Computed values

PET-MAD-S 1.6 (machine-learned potential) run on ordered HgSe0.5Te0.5 [R3m] finished: mean atomic volume = 32.7 A^3/atom
DFT-PBE run on (110)-oriented chalcopyrite copper aluminium diselenide surface, d_slab = 3.9 Å finished: valence band maximum below the vacuum level = 5.55 eV
MACE-MPA-0 (machine-learned potential) run on FeCoB2 [Pmc21], (010) surface, 3.9 Å film finished: surface energy σ = 2.77 J/m2
DFT-r2SCAN run on NaLiTaNbO6 [R3] (remark: doubtful) finished: direction-averaged hole mass mh (harmonic mean) = 2.435 m_e
DFT-PBE run on (11-20)-oriented In3As2Sb surface [P3m1], d_slab = 6.6 Å (remark: doubtful: it includes the strain energy of another functional's geometry) finished: surface energy σ = 0.44 J/m2
optB88-vdW run on cadmium metatantalate [C2/m] finished: direction-averaged hole mass mh (harmonic mean) = 1.186 m_e
MS2 run on SnHf2TiO8 [P3m1] (remark: doubtful: it includes the strain energy of another functional's geometry) finished: formation energy from the elements = -2.81 eV atom⁻¹
DFT-r2SCAN run on GeSi5N8 [I-4], Al substituting for Si (site 2 of 2), 20% Al finished: unit cell dimension a = 6.541 Å, unit-cell parameter c = 6.628 Å, average distance from the dopant site to its 4 nearest neighbors = 1.855 Å, relative change in mean atomic volume = 3.102 %
PBE+D3(BJ) run on MnBi2Te4 [R-3m], Cu_Mn defect, 1/4 substitution finished: unit cell dimension a = 4.251 Å, unit-cell parameter c = 40.15 Å, average distance from the dopant site to its 6 nearest neighbors = 2.821 Å, relative change in mean atomic volume = -1.844 %
PET-MAD-S 1.6 (machine-learned potential) run on B2 TiRu [Pm-3m], neutral Ru vacancy, 32-atom cell, Ti-rich finished: E_form = 0.92 eV
HSE06+D3(BJ) run on ZnSiAsSb, (11-20) film, about 8 Å thick (on the ordered crystal's own axes), with P for the outermost As finished: CBM depth below vacuum = 4.43 eV
PBE+D3(BJ) run on 2H-niobium disulphide, two-dimensional (2D) nanosheet, 3 monolayers finished: avg. NN distance rNN = 2.467 Å, geometric thickness (center to center of the outermost atoms) = 15.11 Å, average interlayer spacing = 5.987 Å
DFT-PBEsol run on Hf2SnSiO8 [P-1] finished: formation energy from the elements = -2.80 eV atom⁻¹
DFT (LDA) run on IrPd3 [P-3m1] finished: lowest optical phonon frequency at Γ (imaginary shown as negative) = 70.79 cm-1
DFT-PBE run on (110)-oriented InZrCN surface [P4/mmm], d_slab = 7.0 Å finished: work function = 3.66 eV
DFT-r2SCAN run on platinum finished: mean atomic volume = 15.3 A^3/atom [experiment: volume 15.09 Å³/atom (diffraction)]